Simulation summary

Calculations on BaPbTi2O6 (I4mm, tetragonal) with GLLB-SC yield a m_h* (harmonic average over directions) of 1.012 mₑ. With LAK, we obtain for VTiCN (Cm) a calculated band gap of 0.00 eV. With DFT (PBE), we obtain for Ca6SiGeO2 (Imm2, orthorhombic) a lattice parameter a of 6.687 Å, a b-axis length of 9.460 Å, a c-axis length of 6.717 Å, a D_calc of 2.917 g/cm³ and an average nearest-neighbour interatomic distance of 2.519 Å. Calculations on P-AuBr with optB88-vdW (remark: doubtful: it includes the strain energy of another functional's geometry) yield a structural energy difference relative to the I41/amd form of -18.26 meV/atom. Calculations on EuLi2Ag3 (Cmmm, orthorhombic) with LDA (VWN) yield a magnetic moment per atom of 1.19 μ_B/atom. With WC, we obtain for a sheet of WSSe (+4% uniaxial strain along a shortest lattice vector) an E_vac − E_CBM of 4.03 eV. With DFT (r2SCAN), we obtain for MgZn7S6Se2 (P3m1, trigonal) (+3% biaxial strain in the (0001) plane, other dimensions held) a calculated E_g (direct) of 2.017 eV. Calculations on Ge7Si3 (R3m, rhombohedral) (-3% biaxial strain in the (0001) plane) with DFT (PBEsol) yield a strain component in the direction normal to (0001) of 1.316 %. With AM05, we obtain for zinc blende GaP a bulk modulus of 83 GPa. Experiment gives GaP (F-43m) a bulk modulus of 88.3 GPa. With DFT (r2SCAN), we obtain for CdIn2SnO6 (P-6m2, hexagonal) a DOS near E_F (about ±0.2 eV) of 0.088 states/eV per atom. Calculations on ferroelectric LiTaO3 (R3c) with DFT (PBE) yield a calculated E_g (direct) of 3.729 eV. Measurements on it find a smallest direct gap of 4.9 eV (298 K). With rev-vdW-DF2, we obtain for B2NSb (P-6m2) (on the lattice of B2NAs) an average nearest-neighbour interatomic distance of 1.764 Å and a Sb-site bond length averaged over the 3 nearest neighbours of 1.764 Å. Calculations on Cr2S3 (R-3, rhombohedral) (on the lattice of Cr2Se3) with AM05 yield a maximum site-projected spin moment of 2.752 Bohr magnetons. Measurements on unstrained Cr2S3 (β, R-3) find an ordered moment of 1.72 μB (for Cr, 4.2 K, Cr I site). With PET-OMat-S (machine-learned potential), we obtain for ReMnAl2Pb2 (P-4m2, tetragonal) a bulk modulus of 73 GPa. Calculations on NbMoN2 (P-6m2, hexagonal) with MACE-MPA-0 (machine-learned potential) yield a C44 of 154.9 GPa, a Poisson's ratio (Voigt–Reuss–Hill average) of 0.320, a polycrystalline P-wave velocity of 7.846 km s⁻¹, an aggregate shear-wave velocity V_S of 4.039 km s⁻¹ and a θ_D from the mean sound velocity of 613.7 K. With DFT (PBEsol), we obtain for GaSbAs2 (P-4m2) (on the lattice of GaAlAs2) a DOS near E_F (about ±0.2 eV) of 0.561 states/eV per atom and an average electron speed at the Fermi level of 6.174 10⁵ m/s. Calculations on GeBi2Te4 (I-4m2, tetragonal) with DFT-LDA yield a heat of formation of -0.04 eV/atom. When GeBi2Te4 (R-3m) is measured, the formation enthalpy is -149.8 kJ/mol, or -0.2218 eV/atom (powder, 298 K, EMF of concentration cells). With DFT (PBEsol), we obtain for cubic ScB12 (-2.25% biaxial strain in the (110) plane) a cell volume per atom of 7.4 Å³ per atom. In the lab, unstrained ScB12 (Fm-3m) shows a volume of 7.80 Å³/atom (diffraction). With PET-OMat-S (machine-learned potential), we obtain for HfZr (P-6m2, hexagonal) (-1.5% biaxial strain in the (0001) plane) a lowest ω_opt(Γ) (< 0 if imaginary) of 70.58 cm^-1. With BLYP, we obtain for a sheet of In3GaTe4 an E_vac − E_CBM of 3.78 eV. With DFT (r2SCAN), we obtain for Ti6Co3Al7 (Pmm2, orthorhombic) (at 15 GPa) a calculated band gap of 0.00 eV. Calculations on Cu2Al2Se3Te (C2, monoclinic) (+0.8% uniaxial strain along [100]) with DFT (PBEsol) yield a CBM effective mass of 0.11 mₑ. With DFT (PBEsol), we obtain for KO3Br (R3m, rhombohedral) a lowest ω_opt(Γ) (< 0 if imaginary) of 99.94 cm^-1. With SevenNet-0 (machine-learned potential), we obtain for PtAgCu2 (P2/m, monoclinic) (+2% biaxial strain in the (001) plane) an energy difference ΔE with respect to the unstrained lattice of 8.700 meV/atom and a mean in-plane normal stress in the tension-positive convention of 4.529 GPa. With DFT-LDA, we obtain for Sn4S2SeTe (Pm) a CBM effective mass of 0.18 mₑ. Calculations on clausthalite (PbSe) (+0.8% uniaxial strain along [110]) with DFT-LDA (remark: without LO-TO splitting) yield a highest-frequency Γ mode without LO–TO splitting of 38 cm^-1. When unstrained PbSe (Fm-3m) is measured, the zone-centre TO phonon is 44 cm⁻¹ (300 K). With DFT-LDA, we obtain for a sheet of GeSe (+1.6% uniaxial strain along a shortest lattice vector) a m_h* (harmonic average over directions) of 0.123 mₑ. Calculations on YScInN3 (P-3m1, trigonal) (P-3m1 order with 0% unlike pairs) with PET-OMAD-S (machine-learned potential) yield a heat of formation of -1.24 eV/atom. Calculations on hexagonal-diamond Ge (P63/mmc, hexagonal) with PET-OMat-S (machine-learned potential) yield a cell volume per atom of 24.0 Å³ per atom. As measured, Ge (Fd-3m) has a volume of 22.63 Å³/atom (298 K, diffraction). Calculations on Cd2SnMgS4 (Pmm2, orthorhombic) with PBE0@PBE yield a calculated E_g (direct) of 3.165 eV. With hybrid DFT (HSE06), we obtain for AlB3As4 (P-6m2) a calculated band gap of 0.00 eV. Calculations on Ta12Pt2AgAl (P2/m, monoclinic) with DFT (PBE) yield a Ta-site bond length averaged over the 14 nearest neighbours of 3.025 Å.